First-principles data

* TiNb2Ga4 in #139: PBEsol enthalpy of formation -0.36 eV atom⁻¹
* γ′-Ni3Al in Pm-3m: PET-OMat-S (machine-learned potential) V/N 11.2 Å^3/atom
* Pd7GaAs2 in #139, silicon substitutional on gallium, 1 in every 5 substituted: PBEsol substitutional energy 0.20 eV
* Zr3C in #166: PBEsol mean density of states in a window of roughly ±0.2 eV centred on EF 1.054 states/eV per atom, average vF 2.782 10⁵ m/s, Hill-averaged shear modulus GH 39.12 GPa, E_VRH 105.4 GPa, elastic stiffness coefficient c11 247.0 GPa, elastic stiffness coefficient c12 72.73 GPa
* Au3CuSn4 in #164: SOGGA11 mean density of states in a window of roughly ±0.4 eV centred on EF 0.349 states/eV per atom
* TiPt2Al(110) surface in #123, film thickness 6.0 Å: r2SCAN WF 4.56 eV
* Sb2STe2 in #6, two-dimensional structure, layer count 2: HSE06+D3 calculated Eg 0.77 eV
* Mg2MnI6 in #162: LAK (remark: doubtful: it includes the strain energy of another functional's geometry) enthalpy of formation -1.23 eV atom⁻¹
* Cs2VCl4Br2(101) surface in #139, film thickness 11.9 Å: r2SCAN largest on-site spin moment 1.007 μ_B
* CaCrO4 in #74: CHGNet 0.3.0 (machine-learned potential) V/N 15.0 Å^3/atom; vs lab value: CaCrO4 (I41/amd): volume 13.89 Å³/atom (diffraction)
* TiCo3, (0001) thin film, ≈8 Å thick, Ti → Pt substitution at the outermost Ti sites: WC net magnetization 0.93 μB per atom
* Sr2Au2Bi, (110) thin film, about 14 Å thick, orientation given in the ordered crystal's axes, with calcium in place of the outermost strontium: r2SCAN (remark: doubtful) WF 3.07 eV
* Pd6AuSb2 in #12: HSE06 calculated Eg 0.00 eV
* Sc2In3GaN6 in Pm, neutral Sc vacancy (site 1 of 2), 24-atom cell: HSE06 calculated highest occupied to lowest unoccupied eigenvalue gap 0.000 eV, net spin magnetic moment per cell 3 μ_B, largest on-site spin moment 0.558 μ_B
* YCuSi in #187, neutral silicon monovacancy, 36-atom supercell, referenced to the pure elements: PBEsol (remark: doubtful: it relaxed to a cell whose proportions differ from the given one's by over 8%) energy of formation 2.66 eV
* CsSc2F7 in #65, titanium substitutional on scandium, 1 in every 8 substituted: HSE06 calculated max. energy gap near EF 3.754 eV, calculated highest occupied to lowest unoccupied eigenvalue gap 3.522 eV, net spin magnetic moment per cell 1 μ_B, largest on-site spin moment 0.796 μ_B
* VCo5Zn2 in #139, neutral cobalt monovacancy (next to 6 Co, 2 V and 4 Zn), periodic cell with 32 atoms: PBEsol mean density of states in a window of roughly ±0.4 eV centred on EF 1.167 states/eV per atom, spin polarization near the Fermi level -7.77 %, net spin magnetic moment per cell 3.144 μ_B, largest on-site spin moment 0.373 μ_B
* Mg3Y3Cu2Ga in #157, neutral antisite gallium on the yttrium sublattice, periodic cell with 27 atoms: HSE06 mean density of states in a window of roughly ±0.4 eV centred on EF 0.532 states/eV per atom
* Mg2SeI2 in #164, two-dimensional structure, layer count 3: r2SCAN+D3(BJ) electron affinity χ 3.30 eV
* Ti5Si(10-10) surface in #155, film thickness 7.2 Å: MACE-MPA-0 (machine-learned potential) E_surf 1.80 J/m2
* Sc5HfN6 in C2/m, (010) surface, 14.2 Å film: HSE03 WF 2.00 eV
* WCr in Imma, (001) surface, 12.8 Å film: LDA mean density of states in a window of roughly ±0.2 eV centred on EF 0.860 states/eV per atom
* SiO2 in #19, gold substitutional on silicon (site 2 of 2), 1 in every 16 substituted: LDA net spin magnetic moment per cell 1 μ_B, largest on-site spin moment 0.264 μ_B
* Mn5Al8 in #160: r2SCAN (remark: doubtful) enthalpy of formation -0.17 eV atom⁻¹; vs lab value: formation enthalpy -40.8 kcal/mol (298 K)